Simulation summary

With hybrid DFT (HSE06), we obtain for Sb2Te2S [R-3m] a theoretical smallest direct band-gap energy Eg,dir of 0.34 eV.
Calculations on KSrBi2 [P4/mmm] with r2SCAN+rVV10 yield a cell volume per atom of 37.2 Å3/atom.
With DFT (r2SCAN), we obtain for GdPt3 [Pm-3m] a lowest E_f (antisite pair) of 3.51 eV.
Calculations on hexagonal MnPtGa [P63/mmc] with DFT (r2SCAN) yield a cell volume per atom of 15.1 Å3/atom. In the lab, it shows a volume of 15.08 Å³/atom (diffraction).
With DFT (LDA), we obtain for Hf8SbTe7Se32 [C2/m] a theoretical band gap of 0.00 eV.
With DFT (r2SCAN), we obtain for BiSc3O6 [R-3] a theoretical band gap of 2.94 eV.
Calculations on a (121)-oriented Ti5Rh6Ge surface [P2/m] with DFT (r2SCAN) yield a work function Φ of 4.32 eV.
Calculations on Nb3W [Fm-3m] with DFT (r2SCAN) yield a cell volume per atom of 17.4 Å3/atom.
With DFT (r2SCAN), we obtain for the (110) surface of NiTaO4 [I41md] an E_surf of 1.10 J m⁻².
Calculations on a neutral missing O atom (VO) in Ni2CoTi3(PO4)6 [R3] (μ_O at the O-rich limit) with r2SCAN+U yield a formation energy E_f of 4.07 eV.
Calculations on Ti3MoIr [Cmcm] with DFT (r2SCAN) yield an enthalpy of formation of -0.56 eV/atom.
With hybrid DFT (HSE06), we obtain for La7Y24VO48 [R-3] a cell volume per atom of 15.4 Å3/atom.
With a hydrogen-like model (on r2SCAN+rVV10's band mass), we obtain for Cl in an interstitial position (Cl_i) in CdSb2 [I4122] (remark: a hydrogen-like estimate) a donor CTL below the CB minimum of 0.00 eV and a deepest defect level measured from the nearest band edge of 0.00 eV.
With DFT (r2SCAN), we obtain for an isolated Ge solute atom in Zr3Ru4Ga [P4/mmm] an enthalpy of solution of Ge of -0.88 eV, a Ge dissolution enthalpy under solute-saturated conditions of 0.28 eV and a ΔV per Ge atom of -8.3 Å^3.
Calculations on a (11-22)-oriented CuSb surface [P63/mmc] with DFT-PBEsol yield an E_surf of 0.75 J m⁻².
With r2SCAN+rVV10, we obtain for Ag(AsF6)F [Pnma] a site magnetic moment (max.) of 0.48 μB, a volume magnetization μ0M of 0.00 T and a magnetic energy difference ΔE = E_other − EFM (lowest-energy other order) of -62 meV per magnetic atom.
Calculations on Lu5In3 [P63/mcm] with r2SCAN+rVV10 yield a theoretical band gap of 0.00 eV.
With DFT (r2SCAN), we obtain for Ca47TiSn16O16 [I4/mmm] a site magnetic moment (max.) of 1.28 μB, a volume magnetization μ0M of 0.00 T and a magnetic energy difference ΔE = E_other − EFM (lowest-energy other order) of -2 meV per magnetic atom.
Calculations on In16SiAs15 [I-43m] with r2SCAN+rVV10 yield a bulk elastic modulus of 59 GPa.
Calculations on the (20-25) surface of Sc2Ni3Ir [R-3m] (no spin) with DFT (r2SCAN) yield an E_surf of 2.14 J m⁻².
With DFT (r2SCAN), we obtain for Sc3In2Ga [P4/mmm] (remark: the magnetic order is undecided) a magnetization M of 0.00 μB/atom.
Calculations on BaGe7N10 [Pc] with r2SCAN+rVV10 yield a magnetization M of 0.00 μB/atom.
With band alignment in G0W0 (on r2SCAN's bands), we obtain for the (11-1) surface of Pb3TiO6 [C2/m] a G₀W₀ ionisation potential (IP) of 6.15 eV and a depth of the G0W0 quasiparticle conduction band edge below the vacuum level of 3.91 eV.
Calculations on a (0001)-oriented KSbTeO6 surface [P-31c] with DFT (r2SCAN) (remark: may be polar) yield an E_surf of 0.97 J m⁻².